Calculated properties

Crystal, Symmetry, System, experiment, Theory, Remark, Result
monoclinic TeO2, "P2_1/c, monoclinic", -, TeO2 (P41212): volume = 14.66 Å³/atom (diffraction), r2SCAN+rVV10, -, volume 15.3 Å³ per atom
tetragonal MnAlSi, "P4/nmm, tetragonal", -, -, r2SCAN+rVV10, -, largest atomic moment 2.18 μB; magnetisation 0.59 T; size of the spin polarisation at Fermi level 26 %; lead of parallel spins over the best other order 20 meV per magnetic atom
orthorhombic UFeSi2, "Immm, orthorhombic", -, -, r2SCAN, the magnetic order is undecided, net magnetic moment 0.27 μB per atom
monoclinic NaSi, "C2/c, monoclinic", -, -, r2SCAN, -, electronic permittivity by r2SCAN 7.72
tetragonal RbNaPdH2, "P4/nmm, tetragonal", -, -, evGW0 from PBE, -, least direct gap by evGW0 1.90 eV
RbLiMn2P2, P4mm, -, -, r2SCAN+rVV10, -, calculated least direct gap 0.75 eV
hexagonal NaCuMnSe2, "P6_3mc, hexagonal", -, -, r2SCAN, -, calculated least direct gap 0.95 eV
trigonal Ca2Mg3CdN4, "P3m1, trigonal", -, -, a fit to the RPA's screening (on r2SCAN's bands), -, inverse range of the screening 1.33 Å⁻¹
tetragonal LaNi2B2C, "I4/mmm, tetragonal", "(110) facet, without spin polarization", -, r2SCAN, -, surface energy 1.56 J/m²
orthorhombic Sr4FeOS4, "Cmc2_1, orthorhombic", -, -, r2SCAN, -, density 3.78 g/cm³; energy above competing phases 32 meV/atom; cohesive energy 4.88 eV/atom
Cs3FeO(AsO4), Ima2, -, -, r2SCAN+U, -, net magnetic moment 0.00 μB per atom
rhombohedral Ca3AgRuO6, "R-3c, rhombohedral", -, -, r2SCAN, -, formation energy -2.19 eV per atom
monoclinic PdSnS2, "C2/c, monoclinic", -, -, r2SCAN+rVV10, -, density 5.17 g/cm³; energy above competing phases 172 meV/atom; cohesive energy 3.87 eV/atom
tetragonal Fe3Co3Si2, "P4_2/mcm, tetragonal", -, -, r2SCAN+rVV10, -, calculated band gap 0.00 eV
triclinic PbCuF6, "P-1, triclinic", -, -, r2SCAN, -, largest atomic moment 0.80 μB; magnetisation 0.11 T; lead of parallel spins over the best other order 2 meV per magnetic atom
cubic Cs2PbAuF6, "Fm-3m, cubic", -, -, r2SCAN, -, density 6.49 g/cm³; energy above competing phases 157 meV/atom; cohesive energy 3.52 eV/atom; states at Fermi level 0.16 per eV per atom